{"formula": "ZrIrCuIn", "sg": "F-43m, #216", "xc": "HSE03", "average volume per atom [Å³/atom]": 17}
{"formula": "Bi2O2S", "sg": "Pnnm, #58", "case": "+1% uniaxial strain along [001]", "xc": "optB88-vdW", "average volume per atom [Å³/atom]": 18}
{"formula": "WO3", "sg": "Pm-3m, #221", "measured": "WO3 (P21/c): volume = 13.24 Å³/atom (diffraction)", "xc": "DFT (r2SCAN)", "average volume per atom [Å³/atom]": 14}
{"formula": "TaNbFe", "sg": "Imma, #74", "xc": "hybrid DFT (HSE06)", "average volume per atom [Å³/atom]": 15}
{"formula": "C5N4", "sg": "R3c, #161", "case": "at 0.5 GPa", "xc": "MACE-MPA-0+D3(BJ) (machine-learned potential)", "average volume per atom [Å³/atom]": 18}
{"formula": "KLiBe2As2", "sg": "P-3m1", "xc": "DFT (r2SCAN)", "average volume per atom [Å³/atom]": 19}
{"formula": "MgTaCo2", "sg": "P4/mmm, #123", "case": "+1.6% biaxial strain in the (001) plane", "xc": "DFT (r2SCAN)", "average volume per atom [Å³/atom]": 15}
{"formula": "Sn5PbS2Se2Te2", "sg": "Amm2, #38", "xc": "DFT (r2SCAN)", "average volume per atom [Å³/atom]": 29}